Calculated properties

r²SCAN gives V3B4 [Immm] (uniaxial [100] strain of -2%) a lowest optical phonon at the zone centre (negative if imaginary) of 253.8 cm⁻¹.
r²SCAN predicts that LuMo2Si2 [I4/mmm] has a volume of 17 Å³/atom.
GGA-PBEsol predicts that L10 AuCu [P4/mmm] (+2% uniaxial strain along [100], other dimensions held) has a density of states within about 0.2 eV of the Fermi level of 0.284 states/eV per atom, a mean Fermi velocity of 9.684 10⁵ m/s and a uniaxial stress, positive in tension of 3.919 GPa.
PBE0-1/3 gives BaPtS6 [P-1] a calculated band gap of 3.7 eV.
PET-OMat-S (machine-learned potential) gives WVC2 [P31m] a lowest optical phonon at the zone centre (negative if imaginary) of 139.7 cm⁻¹.
r²SCAN+rVV10 predicts that Ge2In2S5 [P-3m1] (remark: without LO-TO splitting) has a highest zone-center phonon of 327 cm-1.
r²SCAN gives Na2ZnSiS2Se2 [Fmm2] (+1.2% biaxial strain in the (010) plane) a longest distance from Si to its first shell of neighbours of 2.282 Å and a strain normal to the (010) plane of -0.576 %.
r²SCAN predicts that CaMg2CdO4 [Cmmm] (biaxially strained by -1.5% in the (001) plane) has a static dielectric constant of 29.
HSE03 gives Li5Pd [P-62m] (same cell size and shape as Mg5Pd) a density of states within about 0.2 eV of the Fermi level of 0.338 states/eV per atom.
r²SCAN predicts that Cd5SnS4Te2 [P3m1] has a volume of 30 Å³/atom.
GGA-PBEsol gives Mg6AgSn [P4/mmm] (same cell size and shape as Mg6InSn) a resistivity at 300 K of 11 μΩ cm.
GGA-PBEsol gives SrZn4Pd [P-6m2] a formation energy of -0.4 eV/atom.
HSE gives C38-type MnAlGe (at 5 GPa) a density of states within about 0.2 eV of the Fermi level of 0.307 states/eV per atom, a spin polarisation near the Fermi level of -36.32 % and a largest spin moment on one atom of 3.657 μB. As measured, MnAlGe (P4/nmm) at ambient pressure has an ordered moment of 1.4 μB (powder, for Mn, neutron diffraction).
M06-SX gives Cd2Zn2STe3 [Pm] (same cell size and shape as Hg2Zn2STe3) a calculated band gap of 0.9 eV.
GGA-PBEsol predicts that HfZrP2S2 [Imm2] has a formation energy of -1.4 eV/atom.
DFT-LDA gives ScTi5 [P-62m] (on the lattice of ScHf5) a density of states within about 0.2 eV of the Fermi level of 1.651 states/eV per atom.
DFT-LDA predicts that Hf3ZrO8 [P2/m] (remark: doubtful: it includes the strain energy of another functional's geometry) has a formation energy of -3.8 eV/atom.
HISS predicts that InGa2AlSb4 [R3m] has a calculated band gap of 0.9 eV.
HSE predicts that LiPbBr3 [P21/m] has a volume of 34 Å³/atom.
HSE predicts that NaLiHgSiSe4 [I-4] has an electron effective mass of 0.20 m_e.
HSE predicts that Zn2SeTe [P3m1] (at 0.5 GPa) has a lowest optical phonon at the zone centre (negative if imaginary) of 28.60 cm⁻¹.
r²SCAN gives CoN [F-43m] (at 3 GPa) a lattice constant a of 4.199 Å, a density of 6.543 g/cm³, a mean distance to the nearest neighbour of 1.818 Å, a shortest distance from N to its first shell of neighbours of 1.818 Å, a longest distance from N to its first shell of neighbours of 1.818 Å and a change in volume of -1.074 %. When CoN (zincblende, F-43m) at ambient pressure is measured, a = 4.297 Å.
MACE-MPA-0 (machine-learned potential) predicts that CaLaIr [I4mm] has a bulk modulus of 36 GPa.
PET-OMAD-S (machine-learned potential) predicts that GaAlPSb [Pmm2] (remark: without LO-TO splitting) has a highest zone-center phonon of 395 cm-1.